Experimentally, unstrained TiRh (phase not stated) has a band gap of 0 eV (a metal, no gap).
Task: estimate the HSE06 result for tetragonal TiRh (-3% strain applied along the [001] axis).
Answer: calculated bandgap 0.0 eV

Task: estimate the SCAN+rVV10 result for ZrSe2O6 in P-3m1 ((0001)-plane biaxial strain: -1.5%).
Answer: calculated bandgap 4.4 eV

Task: estimate the optB88-vdW result for Mg4Hg2STe5 in P3m1.
Answer: calculated bandgap 0.0 eV

Q: What does LDA give for Cd3BN3 in P4/mmm?
A: The calculated bandgap is 0.0 eV.

Q: What does HSE06 give for cesium copper arsenide (Cs5CuAs2) in R-3m?
A: The calculated bandgap is 1.4 eV.

Q: What does HISS give for the Au-Ag-Cu-Sn compound Au7AgCuSn3 in Imm2 (+1.2% strain applied along the [010] axis)?
A: The calculated bandgap is 0.0 eV.

In experiments on unstrained HfSe2 (P-3m1), the band gap is 1.1 eV.
Q: What does GW (G0W0@HSE06) give for 1T-hafnium(IV) selenide in P-3m1 (sheared by +1.12% between the [11-20] and [1-100] axes)?
A: The calculated bandgap is 1.4 eV.

In the lab, CdZn3O4 (alloy, P63mc) shows a band gap of 2.46 eV (film, near-band-edge luminescence).
Task: estimate the HSE06 result for cadmium zinc oxide (CdZn3O4) in P-4m2 ((001)-plane biaxial strain: -0.75%).
Answer: calculated bandgap 1.8 eV

Q: What does HSE06 give for tin manganese telluride (Sn2MnTe4) in C2/m (FM configuration)?
A: The calculated bandgap is 0.0 eV.

Task: estimate the r2SCAN+D3(BJ) result for C2Cl4N3Sb in Cmcm.
Answer: calculated bandgap 1.7 eV

Task: estimate the LDA result for SbN9 in R-3.
Answer: calculated bandgap 2.3 eV

Q: What does AM05 give for sodium titanium oxide (NaTi2O4) in Imm2?
A: The calculated bandgap is 0.0 eV.

Q: What does MVS give for the Hf-Pt compound Hf3Pt5 in Pbam (keeping the Hf3Rh5 lattice)?
A: The calculated bandgap is 0.0 eV.

Q: What does HSE06 give for europous iodide in Pnma?
A: The calculated bandgap is 3.5 eV.

Task: estimate the PBEsol result for tantalum selenide (Ta2Se3) in P21/m (+1% strain applied along the [100] axis).
Answer: calculated bandgap 0.0 eV

As measured, Zn2GeO4 (willemite, R-3) at ambient pressure has a band gap of 4.6 eV.
Q: What does GLLB-SC give for Zn2GeO4 in I-42d (at 2.5 GPa)?
A: The calculated bandgap is 4.2 eV.